Computed values

According to PET-OMat-S (machine-learned potential), W₃TaCN₃ in P3m1, #156 has a volume per atom of 11 Å³/atom. According to PET-OMAD-S (machine-learned potential), MoW₃Si₈ in Cmmm, #65 has a volume per atom of 13 Å³/atom. According to DFT-PBE, Ti₃Hf in Pmmm, #47 has a volume per atom of 19 Å³/atom. Experimentally, InAs (F-43m) has a volume of 27.79 Å³/atom (diffraction). According to PET-OMAD-S (machine-learned potential), rock-salt indium arsenide in Fm-3m, #225 has a volume per atom of 23 Å³/atom. According to DFT (LDA), GeSi3 in C2/m has a volume per atom of 20 Å³/atom. Measurements on Al2O3 (C2/m) find a volume of 9.37 Å³/atom (diffraction). According to SevenNet-l3i5+D3(BJ) (machine-learned potential), θ-alumina has a volume per atom of 9 Å³/atom. According to r2SCAN+D3(BJ)-ATM, Li4ClF3 in Pm-3m has a volume per atom of 10 Å³/atom. Experiment gives SnO2 (P42/mnm) a volume of 11.92 Å³/atom (diffraction). According to AM05, rutile tin dioxide in P4₂/mnm, #136 has a volume per atom of 13 Å³/atom. Experiment gives MgAl2O4 (Fd-3m) a volume of 9.45 Å³/atom (diffraction). At the rigid-ion Morse (force field) level, MgAl₂O₄ spinel in Fd-3m, #227 shows a volume per atom of 9 Å³/atom. As measured, Ti (Im-3m) has a volume of 17.68 Å³/atom (298 K, diffraction). According to MACE-MPA-0 (machine-learned potential), β-titanium has a volume per atom of 17 Å³/atom. When LaAlO3 (Pm-3m) is measured, the volume is 11.08 Å³/atom (diffraction). At the DFT-PBEsol level, cubic LaAlO3 in Pm-3m shows a volume per atom of 11 Å³/atom. According to DFT-PBE, TiZrSrBaO₆ in F-43m, #216 has a volume per atom of 14 Å³/atom. At the DFT-PBEsol level, CuPt-ordered In2AsSb in R3m shows a volume per atom of 31 Å³/atom. Experimentally, CdAl2Se4 (I-4) has a volume of 25.20 Å³/atom (diffraction). At the PET-MAD-S 1.6 (machine-learned potential) level, CdAl₂Se₄ (cadmium aluminum selenide) in Fd-3m, #227 shows a volume per atom of 23 Å³/atom. In experiments on NbC (Fm-3m), the volume is 11.16 Å³/atom (diffraction). At the DFT-PBEsol level, NbC in F-43m shows a volume per atom of 14 Å³/atom. At the SevenNet-0+D3(BJ) (machine-learned potential) level, In₄Si₃GeO₁₄ in R-3m, #166 shows a volume per atom of 10 Å³/atom. Experimentally, LaNbO4 (C2/c) has a volume of 13.95 Å³/atom (diffraction). At the DFT-PBEsol level, scheelite lanthanum niobate shows a volume per atom of 14 Å³/atom. According to SevenNet-l3i5 (machine-learned potential), Al₃InO₆ in R3, #146 has a volume per atom of 10 Å³/atom. According to DFT-PBE, InGa2Al2As4P in Cm has a volume per atom of 24 Å³/atom. According to SevenNet-0+D3(BJ) (machine-learned potential), Sn₃K₈SiO₁₂ in Pm, #6 has a volume per atom of 17 Å³/atom. According to PET-OMAD-S (machine-learned potential), Li₃Cl₂I in I4/mmm, #139 has a volume per atom of 20 Å³/atom. Experiment gives CaPd5 (P6/mmm) a volume of 16.15 Å³/atom (diffraction). At the DFT-PBE level, CaPd5 in P6/mmm shows a volume per atom of 18 Å³/atom. At the PET-OMAD-S (machine-learned potential) level, NbTiCN in R3m, #160 shows a volume per atom of 10 Å³/atom. At the DFT-PBEsol level, MgCd2HgSe4 in Cm shows a volume per atom of 28 Å³/atom.